Simulation summary

At the PBEsol level, GaAl<sub>2</sub>As<sub>3</sub> (P3m1) shows a K<sub>0</sub> of 71 GPa.

According to SCAN, InAl2P3 (I-4m2) has a theoretical band gap of 1.87 eV.

According to LDA, antifluorite Mg<sub>2</sub>Ge (remark: doubtful: the gap is so narrow that the bands may be crossed or inverted) has a theoretical band gap of 0.10 eV. In experiments on Mg2Ge (Fm-3m), the band gap is 0.53 eV (300 K, indirect).

At the PBEsol level, RbN3 (P4/mmm) (+3% biaxial strain in the (100) plane) shows a V/N of 20.1 Å^3/atom.

According to PBE, Ag (Fm-3m) has a K<sub>0</sub> of 91 GPa. As measured, Ag (Fm-3m) has a bulk modulus of 103.6 GPa.

At the r2SCAN level, PdCd (P4/mmm) shows a K<sub>0</sub> of 130 GPa.

According to optB88-vdW, ordered In<sub>0.5</sub>Al<sub>0.5</sub>P (P-4m2) has a harmonic mean of the directional hole effective masses of 0.239 m₀.

At the PBEsol level, AuNi2Si (Fm-3m) shows a formation energy per atom of -0.19 eV/atom.

According to PBEsol, BaGa<sub>2</sub>H<sub>2</sub> (P-3m1) has a formation energy per atom of -0.51 eV/atom.

At the RPBE level, zinc-blende BN (+2% biaxial strain in the (111) plane, other dimensions held) shows a harmonic mean of the directional hole effective masses of 0.526 m₀.

According to PBEsol, TiCu2Pt (Fm-3m) has a density of electronic states g(E) within roughly 0.2 eV on either side of the Fermi level of 1.117 states/eV per atom and an average Fermi velocity of 2.871 10⁵ m/s.

According to PBE, LaB<sub>6</sub> (Pm-3m) (-0.8% biaxial strain in the (001) plane) has a V/N of 10.1 Å^3/atom. Measurements on unstrained LaB6 (Pm-3m) find a volume of 10.26 Å³/atom (diffraction).